First-principles data

With rev-vdW-DF2, we obtain for PbZnS₂ [P6̄m2] a volume of 28.3 Å³ per atom.
With rev-vdW-DF2, we obtain for PtPdSe₂S₂ [P2₁] (uniaxial [100] strain of -1.5%) a volume of 21.0 Å³ per atom.
Calculations on In₃GaO₆ [R3] with CHGNet 0.3.0 (machine-learned potential) yield a volume of 12.4 Å³ per atom.
With PBEsol, we obtain for NbWC [P3m1] (uniaxial [112̄0] strain of +1%) a volume of 13.1 Å³ per atom.
Calculations on MnFePtNi₉ [Amm2] with PET-OMat-S (machine-learned potential) yield a volume of 11.5 Å³ per atom.
Calculations on delta-WN [P-6m2] (+1% uniaxial strain along [1-100]) with PBEsol yield a volume of 10.2 Å³ per atom. In experiments on unstrained WN (P-6m2), the volume is 10.23 Å³/atom (diffraction).
With PBEsol, we obtain for RuCo₃Si₈ [Cmmm] a volume of 13.2 Å³ per atom.
With PBE+D3, we obtain for HgZnTe₂ [P3m1] a volume of 31.6 Å³ per atom.
Calculations on Zn₂Hg₂Se₃Te [Pm] (under 4 GPa) with Stillinger-Weber (force field) yield a volume of 25.0 Å³ per atom.
Calculations on L12 Ni₃Fe [Pm3̄m] with AM05 yield a volume of 10.5 Å³ per atom. As measured, it has a volume of 11.14 Å³/atom (diffraction).
With PBE, we obtain for Na₃LiCl₄ [P4̄3m] a volume of 27.8 Å³ per atom.
With SCAN, we obtain for SiGe [P6̄m2] (under 0.5 GPa) a volume of 21.2 Å³ per atom.
With PBE, we obtain for Al₄C₂Ge [R3m] (under 6 GPa) a volume of 13.8 Å³ per atom.
With rigid-ion Morse (force field), we obtain for Sr₂ZrGeO₆ [Fm3̄m] a volume of 12.7 Å³ per atom.
Calculations on Hf₄C₃N [Pm3̄m] with SevenNet-0 (machine-learned potential) yield a volume of 12.3 Å³ per atom.
With PBE, we obtain for α-sodium aluminate (uniaxial [11̄00] strain of -1%) a volume of 9.7 Å³ per atom.